Crystal  Symmetry  System  Theory  Result  measured
Cd3Pt4Zn  I4/mmm  -  r²SCAN  lattice constant a 4.161 Å; lattice constant c 15.09 Å; density 15.04 g/cm³; mean distance to the nearest neighbour 2.782 Å  -
BaB2SnO6  R-3  -1% biaxial strain in the (0001) plane  r²SCAN  lattice constant a 4.989 Å; lattice constant c 17.89 Å; density 4.826 g/cm³; mean distance to the nearest neighbour 1.574 Å; shortest distance from Sn to its first shell of neighbours 2.048 Å; longest distance from Sn to its first shell of neighbours 2.048 Å  -
MgCdS2  P1  -  r²SCAN  lattice constant a 3.906 Å; lattice constant b 6.328 Å; lattice constant c 7.777 Å; density 3.571 g/cm³; mean distance to the nearest neighbour 2.468 Å; mean distance from S to its 4 nearest neighbours 2.511 Å  -
ZnAl2Se4  P-42m  -  r²SCAN  lattice constant a 5.445 Å; lattice constant c 5.639 Å; density 4.322 g/cm³; mean distance to the nearest neighbour 2.416 Å  ZnAl2Se4 (I-4): density 4.37 g/cm³ (direct experimental density, not x-ray)
KHS  R3m  -  r²SCAN  lattice constant a 4.954 Å; density 1.728 g/cm³; mean distance to the nearest neighbour 1.856 Å; mean distance from K to its 3 nearest neighbours 2.878 Å  KHS (B22, R-3m): density 1.71 g/cm³
AuCu I  -  under uniaxial strain of +1% in the [110] direction  r²SCAN  lattice constant a 2.851 Å; lattice constant c 3.577 Å; density 14.88 g/cm³; mean distance to the nearest neighbour 2.688 Å; shortest distance from Au to its first shell of neighbours 2.688 Å; longest distance from Au to its first shell of neighbours 2.851 Å  unstrained AuCu (tetra-auricupride, P4/mmm): density 15.03 g/cm³; unstrained AuCu (P4/mmm): a = 2.8, c = 3.67 Å (diffraction)
MgZn2S2Se  P3m1  -  GGA-PBEsol  lattice constant a 3.920 Å; lattice constant c 9.643 Å; density 3.859 g/cm³; mean distance to the nearest neighbour 2.355 Å; shortest distance from Se to its first shell of neighbours 2.427 Å; longest distance from Se to its first shell of neighbours 2.575 Å  -
TiCoSi  P4/nmm  at 5 gigapascals  r²SCAN  lattice constant a 3.570 Å; lattice constant c 6.024 Å; density 5.836 g/cm³; mean distance to the nearest neighbour 2.379 Å; shortest distance from Si to its first shell of neighbours 2.275 Å; longest distance from Si to its first shell of neighbours 2.275 Å  -
LiHgI3  C2/m  -  r²SCAN+D3(BJ)  lattice constant a 14.47 Å; lattice constant b 4.314 Å; lattice constant c 11.77 Å; density 5.328 g/cm³; mean distance to the nearest neighbour 2.813 Å; β of the conventional cell 93.83 °  -
Cd3ZnTe3S  Pmm2  +2% uniaxial strain along [001]  HSE06  lattice constant a 4.375 Å; lattice constant b 8.930 Å; lattice constant c 6.360 Å; density 5.464 g/cm³; mean distance to the nearest neighbour 2.639 Å; shortest distance from S to its first shell of neighbours 2.503 Å  -
montroydite (HgO)  Pnma  -  r²SCAN+D3(BJ)  lattice constant a 6.641 Å; lattice constant b 5.530 Å; lattice constant c 3.541 Å; density 11.06 g/cm³  a = 6.613, b = 5.521, c = 3.522 Å (diffraction, on the paper's own axes), density 11.209 g/cm³ (montroydite, X-ray density)
Al6WO12  R-3  at 2 gigapascals  r²SCAN  lattice constant a 8.581 Å; lattice constant c 8.022 Å; density 5.236 g/cm³; mean distance to the nearest neighbour 1.861 Å; shortest distance from O to its first shell of neighbours 1.838 Å; longest distance from O to its first shell of neighbours 2.011 Å  -